Simulation summary

PtTe2Br (C2/m); r²SCAN+rVV10; atomic volume: 26.1 Å³/atom
LaYCo (Cm); DFT-r2SCAN; atomic volume: 26.8 Å³/atom
RbCeZn2Cl8 (R-3); r²SCAN+U; atomic volume: 28.5 Å³/atom
TiTaIr2 (P4/mmm); DFT-r2SCAN; atomic volume: 15.3 Å³/atom
Pd5Ga3 (Cmmm); DFT-r2SCAN; atomic volume: 14.6 Å³/atom; vs experimental value: Pd5Ga3 (Pbam): volume 14.35 Å³/atom (diffraction)
La2S3 (Ia-3); r²SCAN+rVV10; atomic volume: 30.1 Å³/atom; vs experimental value: La2S3 (Pnma): volume 25.78 Å³/atom (diffraction)
BaPt2Cu (R3m); DFT-r2SCAN; atomic volume: 23.4 Å³/atom
ZnIn2SnP4 (I-42m); DFT-r2SCAN; atomic volume: 24.2 Å³/atom
Hf3MnAl3Si2 (P-62m); DFT-r2SCAN; atomic volume: 16.2 Å³/atom
La6Ru2PdBr3 (C2/m); r²SCAN+rVV10; atomic volume: 29.3 Å³/atom
LaIr5Si2 (Immm); DFT-r2SCAN; atomic volume: 16.2 Å³/atom
Zr2Cu3Al (P63/mmc); DFT-r2SCAN; atomic volume: 15.7 Å³/atom
Ni2Au (Fd-3m); DFT-r2SCAN; atomic volume: 12.7 Å³/atom
Ca3Ga9Al2 (Immm); DFT-r2SCAN; atomic volume: 19.5 Å³/atom
Ac2C2I (C2/c); r²SCAN+rVV10; atomic volume: 26.0 Å³/atom
Sr2MgGa4Sn3 (P-4m2); DFT-r2SCAN; atomic volume: 25.7 Å³/atom